First-principles data

Formula; Symmetry; System; experiment; Functional; Remark; Result
Al₃Pt₂; P3̄m1; silicon-for-platinum substitution, 1 in 18; -; hybrid DFT (HSE06); -; density of states within about 0.4 eV of the Fermi level 0.140 states/eV per atom
BiTaO4; Cm; (010) surface, 5.9 Å film; -; WC; -; electron affinity 2.42 eV
Fe₂CuS₃; Pnma; -; -; DFT (r2SCAN); doubtful: the run may have ended in a false, metastable or unconverged electronic or spin state; density of states within about 0.4 eV of the Fermi level 0.700 states/eV per atom
Al₅InAs₆; C2; neutral arsenic self-interstitial, 48-atom cell; -; r2SCAN+D3(BJ); -; "net spin moment of the cell 1 μB; largest spin moment on one atom 0.190 μB"
Y4Ir3Au; P4/mmm; -; -; DFT (LDA); -; energy of formation -0.82 eV/atom
HfTi7C2N2; Pmm2; F substituting for N (next to 2 Hf and 4 Ti), 1 in 6; -; optB88-vdW; -; density of states within about 0.4 eV of the Fermi level 0.617 states/eV per atom
CuYSi(112̄0) slab; P6̄m2; 8.1 Å film; -; DFT (r2SCAN); -; work function 3.85 eV
TiV3; Fm-3m; neutral Ti vacancy, 32-atom cell, V-rich; -; DFT (r2SCAN); -; defect formation energy 1.95 eV
CaPt2O4; P42/mmc; -; -; hybrid DFT (HSE06); -; density of states within about 0.4 eV of the Fermi level 0.434 states/eV per atom
CoTa₄Si; P4/mcc; -; -; DFT (LDA); -; density of states within about 0.4 eV of the Fermi level 0.788 states/eV per atom
Ag₂RhMg₃(101̄0) slab; P3̄m1; 7.8 Å film; -; HISS; doubtful: it includes the strain energy of another functional's geometry; surface energy 1.24 J/m2
ordered Mg₀.₆₂₅Zn₀.₃₇₅O; Pm; neutral missing oxygen atom (site 2 of 8), 32-atom cell; -; DFT (r2SCAN); -; "mean outward shift of the defect site's first shell of neighbours -0.038 Å; largest shift of a host atom 0.162 Å"
Cu4Si2SeS5; Cm; -; -; N12; -; hole mass (harmonic mean over directions) 0.839 m_e
SnPtRhSc; I4̄m2; -; -; r2SCAN+D3(BJ); -; "density of states within about 0.2 eV of the Fermi level 0.322 states/eV per atom; mean Fermi velocity 3.451 10⁵ m/s"
CoMnS₂; P4̄m2; 2D slab, 1 layer; -; PBEsol+DMFT; -; "largest lasting moment of a d shell in the paramagnet 0.790 μB; largest instantaneous moment of a d shell 2.168 μB; mass enhancement of the quasiparticles 1.758"
TiO2-II; Pbcn; Rh substituting for Ti, 1 in 8; -; DFT (PBEsol); -; substitution energy 7.58 eV
GaPOS₃; P1; neutral missing gallium atom, 36-atom cell; -; r2SCAN+rVV10; -; "net spin moment of the cell 1 μB; largest spin moment on one atom 0.327 μB"
AlBN₂(100) slab; P4̄m2; 7.0 Å film; -; HSE12s; -; electron affinity 2.88 eV
PdIr₂Ti₃(101) slab; P4/mmm; 11.1 Å film; -; MGGAC; -; calculated band gap 0.00 eV
Ga2In2B2AsSb5; Pmm2; -; -; DFT (r2SCAN); -; mean distance from In to its 4 nearest neighbours 2.760 Å
AlLa₃S₆; R3; -; -; hybrid DFT (HSE06); -; "density 4.154 g/cm³; mean distance to the nearest neighbour 2.567 Å; lattice constant a 7.024 Å; lattice constant c 17.85 Å; mean distance from La to its 6 nearest neighbours 2.895 Å; mean distance from Al to its 6 nearest neighbours 2.453 Å"
Co₄LaB₄(001) slab; P4₂/n; 5.6 Å film; -; hybrid DFT (HSE06); -; density of states within about 0.2 eV of the Fermi level 0.388 states/eV per atom
Au5Ag4In2; Pbam; (010) surface, 9.3 Å film; -; DFT (PBEsol); -; "mean distance to the nearest neighbour 2.808 Å; distance between the film's outermost nuclei 7.981 Å; shortest distance between two atoms 2.775 Å"
Sc2Pt4AlSi3; P-4m2; Ge substituting for Si (8-fold site), 1 in 12; -; MS1; doubtful: it includes the strain energy of another functional's geometry; substitution energy 0.13 eV
Mo₅V₂(001) slab; C2/m; 13.6 Å film; -; DFT (PBEsol); -; calculated band gap 0.00 eV
Sc3Cu2Zn; P4/mmm; Sn substituting for Zn, 1 in 4; -; DFT (r2SCAN); -; density of states within about 0.4 eV of the Fermi level 0.695 states/eV per atom
Ga₃Fe₂(0001) slab; P3̄m1; 19.5 Å film; -; hybrid DFT (HSE06); doubtful: it includes the strain energy of another functional's geometry; surface energy 1.60 J/m2
Bi₂Ti(101) slab; I4/mcm; 6.7 Å film; -; hybrid DFT (HSE06); -; work function 4.16 eV
AlAu₄; I4/m; -; AlAu4 (P213): volume 16.59 Å³/atom (diffraction); EAM (force field); doubtful: it relaxed to a cell whose proportions differ from the given one's by over 8%; volume 17.4 Å³/atom
Ti2Se3; P21/m; (010) surface, 8.8 Å film; -; DFT (r2SCAN); -; work function 4.78 eV
Al₃ZnAg₄Sr₂; P4̄m2; germanium-for-aluminum substitution (4-fold site), 1 in 12; -; DFT (r2SCAN); -; "lattice constant a 4.567 Å; lattice constant c 10.54 Å; mean distance from the doped site to its 4 nearest neighbours 2.652 Å; change in volume per atom -0.129 %"
FeMnSi₂; P2₁; -; -; DFT (r2SCAN); -; "density of states within about 0.4 eV of the Fermi level 0.511 states/eV per atom; spin polarisation near the Fermi level -55.10 %; largest spin moment on one atom 2.050 μB"